Computed values

| Compound | Symmetry | System | Method | Remark | Result | experiment |
|---|---|---|---|---|---|---|
| SnCdGeO$_{5}$ | C2/c | - | DFT-LDA | - | computed smallest direct gap 1.607 eV | - |
| ilmenite-type MgGeO$_{3}$ | - | ε_[0001] = -0.5%, uniaxial | hybrid DFT (HSE06) | - | computed band gap 6.03 eV | unstrained MgGeO3 (Pbca): optical gap = 5.68 eV (polycrystal, 295 K, diffuse reflectance) |
| PbTi$_{4}$SiC$_{2}$ | P$\bar{6}$m2 | - | r²SCAN+SOC | - | formation energy -0.79 eV per atom | - |
| wolframite TaInO$_{4}$ | P2/c | ε_[100] = -2%, uniaxial | HSE06@PBE | - | computed smallest direct gap 5.665 eV | - |
| CoFeReGe | F$\bar{4}$3m | - | hybrid DFT (HSE06) | doubtful: it includes the strain energy of another functional's geometry | formation energy 0.27 eV per atom | - |
| Zn$_{4}$CsSb$_{2}$As | P4/mmm | - | PET-OMat-S (machine-learned potential) | - | formation energy -0.21 eV per atom | - |
| Ni$_{5}$Pd$_{4}$CoFe | Cm | +3% biaxial strain in (001), no Poisson relaxation | BEEF-vdW | - | magnetic moment 0.85 μB per atom | - |
| HfAl$_{2}$MgO$_{6}$ | R3 | - | DFT (r2SCAN) | - | bulk modulus 200 GPa | - |
| LiNbIrAl | F-43m | - | SevenNet-0 (machine-learned potential) | - | volume 14.9 Å³ per atom | - |
| SnMnSb$_{2}$O$_{8}$ | Cmmm | - | hybrid DFT (HSE06) | not the ground state; doubtful | computed band gap 0.63 eV | - |
| CoAuNa$_{2}$O$_{4}$ | Pm | at 2 gigapascals | hybrid DFT (HSE06) | - | computed band gap 3.52 eV | - |
| PdNb$_{3}$ | Pm$\bar{3}$n | - | HISS | without LO-TO splitting | highest zone-center phonon 314 cm⁻¹ | - |
| C5H3At2N | Fmm2 | - | rVV10 | - | volume 16.4 Å³ per atom | - |
| MnGeN$_{2}$ | P6$_{3}$/mmc | - | DFT (PBEsol) | - | magnetic moment 0.58 μB per atom | - |
| Ir2PtNi | Pmm2 | - | hybrid DFT (HSE06) | - | computed band gap 0.00 eV | - |
| Ta4VMn5 | P4/mmm | - | BEEF-vdW | - | density of states within about 0.2 eV of the Fermi level 0.290 states/eV per atom | - |
| AgSb$_{2}$Br$_{12}$ | P$\bar{1}$ | (001)-plane biaxial strain: -1.2% | HSE06+D3(BJ) | - | computed band gap 0.00 eV | - |
| V$_{2}$NbSb | Cmcm | - | PET-MAD-S 1.6 (machine-learned potential) | without LO-TO splitting | highest zone-center phonon 276 cm⁻¹ | - |
| IrBa | Cmcm | - | BLYP | doubtful | mean Fermi velocity 3.968 10⁵ m/s | - |
| Ti2AgAl3 | P63/mmc | - | EAM (force field) | doubtful: it relaxed to a cell whose proportions differ from the given one's by over 8% | shear modulus (Hill average) 18.99 GPa; Young's modulus (Hill average) 52.77 GPa; elastic constant C11 110.1 GPa; elastic constant C12 62.34 GPa; elastic constant C13 64.59 GPa; elastic constant C33 115.3 GPa | - |
| Cs2IrBr5 | P4/mmm | - | MACE-MPA-0 (machine-learned potential) | - | lowest optical phonon at the zone centre (negative if imaginary) -29.58 cm⁻¹ | - |
| RhCo5Ni4 | P3m1 | -2.25% biaxial strain in the (0001) plane | MS-PBEl | - | density of states within about 0.2 eV of the Fermi level 0.760 states/eV per atom; spin polarisation near the Fermi level -54.11 %; largest spin moment on one atom 1.919 μB | - |
| Co$_{2}$Sc$_{2}$Mg$_{3}$ | C2/m | ε_[001] = -1.6%, uniaxial | DFT (r2SCAN) | - | density of states within about 0.2 eV of the Fermi level 0.584 states/eV per atom; energy relative to the unstrained cell 0.803 meV/atom; uniaxial stress, positive in tension -0.881 GPa | - |
| MgB$_{2}$GeO$_{6}$ | R$\bar{3}$ | [1$\bar{1}$00], [0001] shear strain component = +3% | hybrid DFT (HSE06) | - | mean distance to the nearest neighbour 1.496 Å; shortest distance from O to its first shell of neighbours 1.374 Å; longest distance from O to its first shell of neighbours 1.375 Å | - |
| HfWS$_{2}$Te$_{2}$ | P$\bar{3}$m1 | - | BEEF-vdW | doubtful: it includes the strain energy of another functional's geometry | formation energy -0.54 eV per atom | - |
| Ge$_{2}$H$_{4}$O$_{2}$SSe | Pc | at 2 gigapascals | rVV10 | - | electron effective mass 0.66 electron masses | - |
| Sn2SSeTe2 | C2 | C2-ordered, unlike-pair fraction 50% | DFT (PBEsol) | - | hole mass (harmonic mean over directions) 0.247 m_e; energy relative to the C2 order with 100% unlike pairs -2.927 meV/atom | - |
| CaBi2TiO6 | R3 | at 8 GPa | DFT (PBEsol) | - | onset of strong absorption (10 per μm) 2.861 eV; reflectance at 589 nm 23.86 %; refractive index at 589 nm 2.910; extinction coefficient at 589 nm 0.000; refractive index at 193 nm 2.275; extinction coefficient at 193 nm 1.927 | - |
| Li6H2ClF3 | Cm | - | hybrid DFT (HSE06) | - | elastic Debye temperature 525.5 K | - |
| C$_{6}$H$_{10}$O$_{3}$ | P3$_{2}$ | at 8 gigapascals | r²SCAN+D4 | - | volume 6.4 Å³ per atom | C6H10O3 (P32) at ambient pressure: volume = 8.81 Å³/atom (180 K, diffraction) |
| CuAgS | Cmcm | -3% biaxial strain in (001), no Poisson relaxation | DFT (r2SCAN) | - | mean distance to the nearest neighbour 2.278 Å; shortest distance from S to its first shell of neighbours 2.190 Å; longest distance from S to its first shell of neighbours 2.454 Å | - |
| Hf$_{2}$Si | I4/mcm | - | hybrid DFT (HSE06) | - | elastic constant C33 287.5 GPa; elastic constant C44 124.8 GPa; Poisson's ratio (Hill average) 0.203; longitudinal speed of sound in a polycrystal 5.078 km/s; transverse speed of sound in a polycrystal 3.101 km/s; elastic Debye temperature 384.2 K | - |